DFT results

Q: What does PET-OMAD-S (machine-learned potential) give for Al3NPAs in Imm2?
A: The V/N is 17.1 Å³ per atom.

Task: estimate the HSE06 result for Zr4TiNb3Ge4 in I-42m.
Answer: V/N 18.4 Å³ per atom

Q: What does mBEEF give for MoN2 in P63/mmc (at 10 GPa)?
A: The theoretical energy gap is 1.27 eV.

Q: What does HSE06 give for TiVC2 in R-3m?
A: The electronic DOS in a window of about ±0.2 eV centered on the Fermi energy is 0.318 states/eV per atom and the average vF is 5.425 10⁵ m/s.

Task: estimate the r2SCAN result for InB2As3 in I-4m2.
Answer: crystallographic density Dx 5.589 g/cm³, mean nearest-neighbour distance 2.206 Å, lattice constant a 3.614 Å, c-axis length 16.43 Å and mean In-site bond distance (CN = 4) 2.559 Å

Q: What does DD-r²SCANH give for MnSnF6 in Fm-3m (remark: not the ground state)?
A: The largest on-site spin moment is 4.537 Bohr magnetons.

Task: estimate the PBEsol+D3(BJ) result for ordered Mg0.5Cd0.5SiSb2 in I-4.
Answer: ΔEf 0.10 eV per atom

Task: estimate the rVV10 result for ordered In0.25Ga0.75TeI in P1.
Answer: ΔEf -0.54 eV per atom

Q: What does PBEsol give for Ba2MgS3 in P-3m1?
A: The ΔEf is -1.83 eV per atom.

Q: What does PBEsol give for CuNbO3 in C2/m (+2.4% biaxial strain in the (001) plane, other dimensions held)?
A: The strain energy per atom is 6.065 meV/atom and the average in-plane stress (tensile positive) is 3.059 GPa.

Q: What does PBEsol give for AuCuAl in P3m1 (remark: doubtful: the cell is unstable against strain in DFT)?
A: The C11 is 228.2 GPa, the C12 is 117.0 GPa, the C13 is 86.80 GPa, the C33 is 230.2 GPa and the C44 is 18.15 GPa.

Task: estimate the PBEsol result for CdMgSTe in Pmm2.
Answer: softest optical mode frequency at q = 0 (negative if unstable) 50.11 cm-1

Q: What does LDA give for TaWSe3Te in P3m1?
A: The V/N is 21.4 Å³ per atom.

Q: What does HISS give for LaSH in P-6m2?
A: The V/N is 18.2 Å³ per atom.

Task: estimate the r2SCAN result for MnNiCu in I4mm.
Answer: electronic DOS in a window of about ±0.2 eV centered on the Fermi energy 0.502 states/eV per atom, average vF 3.919 10⁵ m/s, spin polarization near the Fermi level -33.91 % and largest on-site spin moment 3.706 Bohr magnetons

Q: What does SevenNet-0 (machine-learned potential) give for KAuSeS in Pmc21?
A: The isotropic shear modulus μ (Hill approximation) is 6.05 GPa, the polycrystalline Young's modulus (Hill) is 15.99 GPa, the Γ-point frequency of the computational cell's topmost phonon branch is 264.7 cm-1, the energy relative to the composition-weighted average of KAuSe2 and KAuS2 in their P4/mbm forms is -2.425 meV/atom, the Voigt-Reuss-Hill Poisson ratio ν_VRH is 0.321 and the speed of sound (longitudinal, polycrystalline) is 2.092 km s⁻¹.

Q: What does PBEsol give for Ca2Au in Cmce (-0.5% uniaxial strain along [100]) (remark: without LO-TO splitting)?
A: The maximum zone-center phonon frequency (no LO-TO splitting) is 177 cm-1.

Q: What does evGW0@r²SCAN give for Ba2CdB2O6 in C2/m?
A: The theoretical energy gap is 5.66 eV.

Q: What does r²SCAN+D3(BJ)-ATM give for MgZn5S4Se2 in P3m1 (+2% biaxial strain in the (0001) plane, other dimensions held)?
A: The ⟨ε∞⟩ is 5.389, the static refractive index n(0) averaged over directions is 2.321 and the linear birefringence (e-ray index minus o-ray index) is -0.022.

Q: What does PET-OMat-S (machine-learned potential) give for Hg2Zn6S5Se3 in P3m1?
A: The V/N is 23.0 Å³ per atom.

Q: What does r2SCAN give for Ta2NbAu6 in R-3m?
A: The ΔEf is -0.10 eV per atom.

Task: estimate the HISS result for V2Ni in Fmmm.
Answer: electronic DOS in a window of about ±0.2 eV centered on the Fermi energy 0.641 states/eV per atom and average vF 4.702 10⁵ m/s

Q: What does PBEsol give for Co7Au in Fm-3m (remark: without LO-TO splitting)?
A: The maximum zone-center phonon frequency (no LO-TO splitting) is 293 cm-1.

Q: What does r2SCAN give for ErGeS in P4/nmm?
A: The electronic DOS in a window of about ±0.2 eV centered on the Fermi energy is 0.441 states/eV per atom, the spin polarization near the Fermi level is -46.22 % and the largest on-site spin moment is 2.875 Bohr magnetons.

Q: What does HSE06 give for CaNb2O6 in C2/m?
A: The shear sound speed (polycrystalline) is 3.495 km s⁻¹ and the Debye temperature from elastic constants is 483.7 K.

Task: estimate the LDA result for HfTe in P-6m2 (remark: without LO-TO splitting).
Answer: maximum zone-center phonon frequency (no LO-TO splitting) 191 cm-1

Task: estimate the r2SCAN result for Pt2Ni2CuRu3 in Fmmm.
Answer: softest optical mode frequency at q = 0 (negative if unstable) 54.59 cm-1

Q: What does PBEsol give for ScInZr2C4 in Cmmm (remark: without LO-TO splitting)?
A: The maximum zone-center phonon frequency (no LO-TO splitting) is 625 cm-1.

Q: What does MACE-MPA-0 (machine-learned potential) give for Ta2CSi in Pmn21?
A: The isotropic shear modulus μ (Hill approximation) is 88.34 GPa, the polycrystalline Young's modulus (Hill) is 231.6 GPa, the Voigt-Reuss-Hill Poisson ratio ν_VRH is 0.310, the speed of sound (longitudinal, polycrystalline) is 5.214 km s⁻¹, the shear sound speed (polycrystalline) is 2.733 km s⁻¹ and the Debye temperature from elastic constants is 376.6 K.

Task: estimate the PBEsol result for RbKCdO2 in I4mm.
Answer: bulk modulus B 30 GPa

Task: estimate the r²SCAN+rVV10 result for RhCu2 in I4/mmm.
Answer: electronic DOS in a window of about ±0.2 eV centered on the Fermi energy 1.025 states/eV per atom and average vF 3.286 10⁵ m/s

Task: estimate the OFR2 result for CoNi3 in R-3m.
Answer: magnetic moment 0.89 Bohr magnetons per atom
When CoNi3 (alloy, Fm-3m) is measured, the saturation moment per atom is 0.9625 μB (magnetic induction).